| Compound | Symmetry | Case | experiment | Method | Remark | Result |
|---|---|---|---|---|---|---|
| Al7P6Sb | Cm, #8 | [010] axis strained uniaxially by +1.5% | - | DFT-PBEsol | - | calculated band-gap energy 0.58 eV |
| Bi2Hf6Zn | P-62m, #189 | - | - | DFT (LDA) | - | near-Fermi-level density of states (DOS, window half-width ≈ 0.2 eV) 0.447 states/eV per atom |
| C5H7Br2N5 | Pnma | on the lattice of C5H7Cl2N5 | - | HSE06+D3 | - | calculated direct band gap 3.606 eV |
| Bi2PbSe2Te2 | P2/m, #10 | [100] axis strained uniaxially by -3% | - | r2SCAN+rVV10 | - | longest center-to-vertex distance in the Se coordination polyhedron 3.269 Å; average lateral strain 0.994 % |
| Cs2Te5 | C2/m, #12 | - | - | SCAN | - | calculated band-gap energy 0.79 eV |
| Cl6CuNiRb2 | P-3m1, #164 | - | - | DFT (LDA) | - | net magnetization 0.20 μ_B/atom |
| CuGe4Lu2Rh | Amm2, #38 | lattice parameters set to La2RhCuGe4 values | - | DFT-PBEsol | - | near-Fermi-level density of states (DOS, window half-width ≈ 0.2 eV) 0.342 states/eV per atom |
| Ag7Ge | Fm-3m | - | - | OFR2 | - | enthalpy of formation 0.06 eV per atom |
| In2O5Zn2 | P-3m1, #164 | lattice parameters set to Sc2Zn2O5 values | In2O5Zn2 (phase not stated): band gap 2.9 eV (3.6e+20 carriers per cm³) | TASK | - | calculated band-gap energy 2.40 eV |
| GeS | Amm2 | - | - | hybrid DFT (HSE06) | - | near-Fermi-level density of states (DOS, window half-width ≈ 0.2 eV) 0.033 states/eV per atom |
| HfTiY2Zn12 | P-6m2, #187 | - | - | DFT (r2SCAN) | - | enthalpy of formation -0.25 eV per atom |
| TiWInC | P63mc | - | - | PBEsol+DMFT | - | max. long-lived d moment (PM state) 0.067 Bohr magnetons; max. instantaneous d moment 1.570 Bohr magnetons; ratio of the quasiparticle effective mass to the band mass 1.057 |
| ScAlCl6 | - | sheet | - | SCAN | doubtful | effective mass of electrons 2.15 m_e |
| Y5Mo2O12 | C2/m | -1.5% uniaxial strain along [100] | - | DFT (r2SCAN) | - | longest center-to-vertex distance in the Mo coordination polyhedron 2.124 Å; average lateral strain 0.460 % |
| roquesite (copper indium sulfide) | - | - | formation enthalpy -221.7 kJ/mol | DFT (r2SCAN) | - | enthalpy of formation -0.65 eV per atom |
| NiW | Pmma, #51 | - | - | hybrid DFT (HSE06) | - | enthalpy of formation 0.20 eV per atom |
| Cd3SeTe2 | C2, #5 | lattice parameters set to Hg3SeTe2 values | - | DFT-PBEsol | - | B0 49 GPa |
| CaLaPd2Si4 | Amm2, #38 | - | - | DFT (r2SCAN) | - | volume per atom 19.2 Å^3/atom |
| IrNbSi | Pnma, #62 | - | - | hybrid DFT (HSE06) | - | B0 273 GPa |
| Sr2NH | Fd-3m | on the lattice of Sr2NF | - | vdW-DF-cx | - | direction-averaged hole mass mh (harmonic mean) 4.195 m_e |
| CMoNTa | P3m1, #156 | -1% (0001) biaxial strain | - | SevenNet-0 (machine-learned potential) | - | volume per atom 10.7 Å^3/atom |
| NiPd2Ta | I4/mmm, #139 | - | - | PBEsol+DMFT | - | max. long-lived d moment (PM state) 0.057 Bohr magnetons; max. instantaneous d moment 1.007 Bohr magnetons; ratio of the quasiparticle effective mass to the band mass 1.149 |
| γ-MoC | P-6m2 | - | - | DFT (LDA) | - | near-Fermi-level density of states (DOS, window half-width ≈ 0.2 eV) 0.209 states/eV per atom; mean Fermi velocity ⟨vF⟩ 5.802 10⁵ m/s |
| SeOI2 | P21/m | on the lattice of SOI2 | - | rev-vdW-DF2 | - | effective mass of electrons 0.33 m_e |